compound & space group & system & method & remark & result & expt. \\
\hline
MgTe & F-43m, #216 & at 3 GPa & r²SCAN & - & calculated direct gap Eg,dir 3.450 eV & MgTe (F-43m) at ambient pressure: band gap 3.6 eV \\
ordered In₀.₅Ga₀.₅AlS₃ & Cm, #8 & - & vdW-DF-cx & doubtful: it includes the strain energy of another functional's geometry & heat of formation -0.95 eV/atom & - \\
zinc-blende TaC & - & +6.75% shear strain between [001] and [110] & PBE & - & mean density of states in a window of roughly ±0.2 eV centred on EF 0.380 states/eV per atom; average Fermi velocity 6.624 10⁵ m/s; E_strained − E_unstrained 17.36 meV per atom; τ 5.709 GPa & - \\
SnLi₂Pb & Fm-3m, #225 & +4.5% shear strain between [110] and [001] & MACE-MPA-0 (machine-learned potential) & - & E_strained − E_unstrained 2.898 meV per atom; τ 0.941 GPa & - \\
ordered Ga₀.₅Al₀.₅As₀.₅P₀.₅ & Cm, #8 & - & r²SCAN & doubtful & effective mass of electrons 0.37 m_0 & - \\
Co₈Nb₃Ti & P-4m2, #115 & -1.5% biaxial strain in the (001) plane, other dimensions held & PBE & - & mean nearest-neighbour (NN) spacing 2.464 Å; shortest Ti–X distance (X in the first shell) 2.739 Å; longest Ti–neighbour distance in the first coordination sphere 2.859 Å & - \\
B₂PN & P-4m2, #115 & -2.4% biaxial strain in the (001) plane, other dimensions held & PET-OMat-S (machine-learned potential) & - & lowest optical phonon frequency at Γ (imaginary shown as negative) 391.0 1/cm & - \\
Cs4PtPd & R-3m & - & r²SCAN & doubtful & directional harmonic mean hole mass ⟨1/mh*⟩⁻¹ 3.162 m_0 & - \\
BiAuBr₄ & Cmmm, #65 & - & PBE+D3(BJ) & doubtful & directional harmonic mean hole mass ⟨1/mh*⟩⁻¹ 0.986 m_0 & - \\
PtSSe & - & free-standing 2D crystal, +4.8% biaxial strain in its plane & HSE06@PBE & doubtful & CBM depth below vacuum 4.64 eV & - \\
β-GaNi & - & - & r²SCAN & - & volume 11.9 Å³/atom & volume 12.02 Å³/atom (diffraction) \\
MoTiNa₂O₆ & R3, #146 & +1.5% biaxial strain in the (0001) plane & PBEsol & - & lattice strain Δd/d0 of the (0001) planes -0.867 % & - \\
Na₃HI₂ & P4/mmm, #123 & - & PBE+D3(BJ) & - & lowest optical phonon frequency at Γ (imaginary shown as negative) -142.4 1/cm & - \\
cubic Mg₂Ge & - & - & WC+SOC & - & calculated electronic band gap 0.00 eV & band gap 0.54 eV (antifluorite, 298 K, indirect) \\
Ge₃Si₁₁ & Imm2, #44 & at 1.5 GPa & r2SCAN+rVV10 & - & directional harmonic mean hole mass ⟨1/mh*⟩⁻¹ 0.198 m_0 & - \\
In₂NSb & P-4m2, #115 & - & vdW-DF-cx & doubtful & mean density of states in a window of roughly ±0.2 eV centred on EF 0.409 states/eV per atom & - \\